Simulation summary

Compound, Symmetry, Theory, Formation enthalpy [eV/atom], experiment
KAg3Au2, "P6/mmm, No. 191", r²SCAN, -0.15, -
Ba2CeTiO6, "Fm-3m, No. 225", GGA-PBEsol, -3.20, -
Cd3(AsO4)2, P21/c, r²SCAN, -1.43, Cd3(AsO4)2 (phase not stated): formation enthalpy = -1934.3 kJ/mol (298.15 K)
CaFeN, P4/mmm, r²SCAN, -0.69, -
BaAgHSe, "P4/nmm, No. 129", r²SCAN, -0.95, -
Li2In4AlAs3Se4, C2, r2SCAN+rVV10, -0.78, -
germanium(IV) selenide, "Ibam, No. 72", HSE06+D3, -0.25, GeSe2 (phase not stated): formation enthalpy = -93.2 kJ/mol (298.15 K)
CaCuVO4(OH), "P2_12_12_1, No. 19", r²SCAN, -2.20, -
Cu2FeAlO4, "Pmn2_1, No. 31", r2SCAN+U, -1.67, -
vanadium(II) oxide, "Pm-3m, No. 221", r²SCAN, -2.20, "VO (face-centred cubic, Fm-3m): formation enthalpy = -431.8 kJ/mol, or -2.238 eV/atom (298 K)"
NaPbBiSe3, "Imm2, No. 44", r2SCAN+rVV10, -0.78, -
AsTeSe4, "C2/m, No. 12", r2SCAN+rVV10, 0.01, -
Ca3MgAlCO2N, "R3m, No. 160", HSE, -1.61, -
Ba4AgHgSiSb, "P4/mmm, No. 123", r2SCAN+rVV10, -0.67, -
LaZnGeH, "P3m1, No. 156", HSE, -0.76, -
Na3MgP, "P4/nmm, No. 129", r²SCAN, -0.42, -
K2WMo2ReO12, "R-3m, No. 166", r²SCAN, -2.16, -
AgCu2PSe4, "I-4, No. 82", r²SCAN, -0.16, -
cristobalite-type BPO4, I-4, HSE, -2.42, -
AlTi(BO3)2, R-3, r2SCAN+U, -3.00, -
Li7MgTe2, R3m, r2SCAN+rVV10, -0.59, -
InSb3S6, C2/m, r2SCAN+rVV10, -0.36, -
LiCaN, "P2_1/c, No. 14", r²SCAN, -0.75, "LiCaN (Pnma): formation enthalpy = -217 kJ/mol (powder, high-temperature oxide melt drop solution calorimetry)"
TaOsSb, "F-43m, No. 216", optB86b-vdW, -0.19, -
Cu2Ti2SnO8, "C2/m, No. 12", r2SCAN+U, -2.09, -
Zr2TiN4, "P2_1/c, No. 14", r²SCAN, -1.73, -
ZnMoO2, "P4_2/mmc, No. 131", r2SCAN+U, -1.52, -
SrLaTiTaO4N2, "P1, No. 1", r²SCAN, -2.82, -
Li2Ti3Pd2AuInAl2, "Imm2, No. 44", HSE, -0.56, -
Dy6BiO12, R-3, r²SCAN, -3.28, -
β-diarsenic tritelluride, -, r2SCAN+rVV10, 0.01, "As2Te3 (monoclinic, C2/m): formation enthalpy = -37.7 kJ/mol (298.15 K)"
Ba4ZrO6, R-3c, r²SCAN, -3.10, -